| compound | symmetry | system | measured | theory | remark | result |
|---|---|---|---|---|---|---|
| HfN<sub>5</sub>Ti<sub>4</sub> | R-3m | - | - | DFT-LDA | - | theoretical band gap 0.00 eV |
| S<sub>3</sub>SnZn | R-3 | - | - | PET-OMat-S+D3(BJ) (machine-learned potential) | - | shear modulus (Hill average) 17.62 GPa; Young's modulus (Hill average) 46.69 GPa; elastic constant C11 133.7 GPa; elastic constant C12 51.71 GPa; elastic constant C13 20.66 GPa; elastic constant C33 37.47 GPa |
| W3MoSe7Te | Cm | - | - | PBE0 | doubtful: the k-points may have missed a band edge, or a crossing of bands | theoretical band gap 2.02 eV |
| MnTe | P63/mmc | - | volume 24.89 Å³/atom (diffraction) | MACE-MPA-0 (machine-learned potential) | - | volume 23.9 Å³ per atom |
| MoP | P-6m2 | -1.6% biaxial strain in the (0001) plane | - | WC | - | density of states within about 0.2 eV of the Fermi level 0.358 states/eV per atom; mean Fermi velocity 6.670 10⁵ m/s; energy relative to the unstrained cell 8.721 meV/atom; mean in-plane stress, positive in tension -6.421 GPa |
| Cd<sub>2</sub>SeTe | P3m1 | - | - | HSE06@PBE | - | theoretical band gap 0.94 eV |
| HgSeTeZn | P2 | +1.5% biaxial strain in the (001) plane | - | GGA-PBEsol | - | lattice constant a 7.434 Å; lattice constant b 4.347 Å; lattice constant c 9.468 Å; density 7.694 g/cm³; mean distance to the nearest neighbour 2.556 Å; shortest distance from Zn to its first shell of neighbours 2.417 Å |
| C<sub>4</sub>Hf<sub>3</sub>NZr<sub>2</sub> | R3m | - | - | GGA-PBE | doubtful: it includes the strain energy of another functional's geometry | formation energy -1.16 eV per atom |
| O<sub>9</sub>Sr<sub>3</sub>Ti<sub>2</sub>Zr | Cmmm | -0.75% biaxial strain in the (001) plane | - | r²SCAN | - | energy relative to the unstrained cell 1.943 meV/atom; mean in-plane stress, positive in tension -3.023 GPa |
| MoTe<sub>4</sub>W | P-6m2 | - | - | rev-vdW-DF2 | - | mean electron effective mass 0.46 electron masses |
| hexagonal B<sub>2</sub>Nb | - | +1.5% uniaxial strain along [1-100] | - | r²SCAN | - | mean transverse strain -0.339 % |
| O<sub>6</sub>Pb<sub>4</sub>Zr | R-3c | on the lattice of Ba4ZrO6 | - | GGA-PBEsol | - | theoretical band gap 1.55 eV |
| GePdPtSi | Pmn2<sub>1</sub> | - | - | GGA-PBEsol | - | lattice constant a 3.568 Å; lattice constant b 5.702 Å; lattice constant c 6.049 Å; density 10.86 g/cm³; mean distance to the nearest neighbour 2.449 Å; shortest distance from Pd to its first shell of neighbours 2.481 Å |
| C<sub>5</sub>TaW<sub>4</sub> | P-6m2 | +4.5% biaxial strain in the (0001) plane, other dimensions held | - | GGA-PBEsol | - | mean distance to the nearest neighbour 2.248 Å; shortest distance from W to its first shell of neighbours 2.227 Å; longest distance from W to its first shell of neighbours 2.268 Å |
| Cu2O | Pn-3m | +3% uniaxial strain along [111] | - | PBE+D3 | - | lowest optical phonon at the zone centre (negative if imaginary) 55.01 cm⁻¹ |
| AlN<sub>2</sub>Sc | P4/mmm | at 6 GPa | - | GGA-PBE | without LO-TO splitting | highest zone-center phonon frequency 641 cm⁻¹ |